Simulation summary

| Formula | Space group | System | Functional | Remark | Highest zone-center phonon frequency [cm-1] | observed |
|---|---|---|---|---|---|---|
| ZrPtO4 | I41md | - | SevenNet-l3i5+D3(BJ) (machine-learned potential) | without LO-TO splitting | 749 | - |
| Ca2OPo | P4/nmm | - | HSE | without LO-TO splitting | 408 | - |
| cadmium thioaluminate | R-3m, no. 166 | - | MACE-MPA-0+D3(BJ) (machine-learned potential) | without LO-TO splitting | 560 | CdAl2S4 (I-4): highest zone-centre phonon 446.9 cm⁻¹ (single crystal, Raman scattering at room temperature) |
| CrNNb | P4/nmm, no. 129 | - | r²SCAN | without LO-TO splitting | 570 | - |
| GaGeP | P3m1 | +3% shear strain between [0001] and [11-20] | GGA-PBEsol | without LO-TO splitting | 369 | - |
| S₅Sn₃Te | P31m, no. 157 | - | rVV10 | without LO-TO splitting | 293 | - |
| OY₃Zr | Pm-3m, no. 221 | - | r²SCAN | without LO-TO splitting | 306 | - |
| MgS₃Te₂Zn₄ | Imm2, no. 44 | -1% uniaxial deformation along [100] | r²SCAN | without LO-TO splitting | 357 | - |
| Au₂Pd₃Zr | Cmmm, no. 65 | ε_biax = +2% in the (001) plane | MACE-MPA-0 (machine-learned potential) | without LO-TO splitting | 173 | - |
| Al₂Ru | I4/mmm, no. 139 | - | MACE-MPA-0 (machine-learned potential) | without LO-TO splitting | 419 | - |
| NaAgPtH6 | P312 | - | HSE | without LO-TO splitting | 2120 | - |
| CdS₄Sc₂ | P-42m, no. 111 | - | HSE | without LO-TO splitting | 347 | - |
| AlGa₂Sr₂ | Immm, no. 71 | - | MACE-MPA-0 (machine-learned potential) | doubtful: it relaxed to a cell whose proportions differ from the given one's by over 8%; without LO-TO splitting | 260 | - |
| beta-tungsten | - | ε_biax = +1.5% in the (001) plane | GFN1-xTB (tight binding) | without LO-TO splitting | 384 | - |
| SnTi₂ | P6₃/mmc, no. 194 | under 4 GPa | r²SCAN | without LO-TO splitting | 300 | - |
| Ba₂CuO₃ | Immm, no. 71 | - | GGA-PBEsol | without LO-TO splitting | 471 | - |